According to r²SCAN, Na3TeH (space group Pm-3m) has a mean atomic volume of 20.9 Å³/atom.
At the r2SCAN+SOC level, SrCaAuAg (space group Amm2, no. 38) shows a mean atomic volume of 28.1 Å³/atom.
At the PET-OMAD-S (machine-learned potential) level, TiSiO₄ (space group P2/c, no. 13) shows a mean atomic volume of 8.9 Å³/atom.
According to HSE06, cubic Laves phase YbCo₂ (+3% biaxial strain in the (001) plane) (remark: doubtful) has a mean atomic volume of 18.0 Å³/atom. When unstrained YbCo2 (Fd-3m) is measured, the volume is 15.04 Å³/atom (diffraction).